Simulation summary

SrPtSb(11-20) surface (space group P-6m2, No. 187), 9.0 Å film
functional: r2SCAN
electronic DOS in a window of about ±0.2 eV centered on the Fermi energy: 0.672 states/eV per atom

Hf5S3Se5Te2 (space group P3m1, No. 156), neutral antisite S on the Se sublattice (site 5 of 5), 45-atom cell, from the pure elements
functional: r2SCAN+D3(BJ)
energy of formation: -0.47 eV

FrZnI3(110) surface (space group Cmc21, No. 36), 14.5 Å film
functional: PBEsol
ionization potential: 5.44 eV

Na2ZnGeO4 (space group Pc)
functional: DD-r2SCANH
theoretical max. energy gap near EF: 6.482 eV
theoretical energy of the lowest unoccupied state relative to the highest occupied state: 6.482 eV

Y5Sn3 (space group I4/mcm, No. 140)
functional: optPBE-vdW
electronic DOS in a window of about ±0.4 eV centered on the Fermi energy: 1.048 states/eV per atom

Ti7C3N4 (space group R-3m, No. 166), B on the N site (site 2 of 2), 8.33% B
functional: TM
electronic DOS in a window of about ±0.4 eV centered on the Fermi energy: 0.305 states/eV per atom

Pt4Ag (space group R-3m)
functional: EAM (force field)
volume per atom: 15.2 Å^3/atom

RuRh(0001) surface (space group P-3m1, No. 164), 17.1 Å film
functional: MACE-MPA-0 (machine-learned potential)
specific surface energy: 1.93 J m⁻²

MgBi2O6 (space group P42/mnm, No. 136)
functional: WC
theoretical max. energy gap near EF: 1.899 eV
observed: band gap = 1.66 eV (trirutile, powder, UV-Vis diffuse reflectance)

Nb4Mo5 (space group P-3m1, No. 164), W on the Nb site (next to 8 Mo and 6 Nb), 1 in 16
functional: MACE-MPA-0 (machine-learned potential)
substitution energy E_sub: 0.11 eV

CsFeI2Br (space group C2/m)
functional: HISS
remark: doubtful: it relaxed to a cell whose proportions differ from the given one's by over 8%
volume per atom: 44.6 Å^3/atom

FePdNi4 (space group C2/m), (100) surface, 11.3 Å film
functional: PET-OMat-S (machine-learned potential)
specific surface energy: 2.25 J m⁻²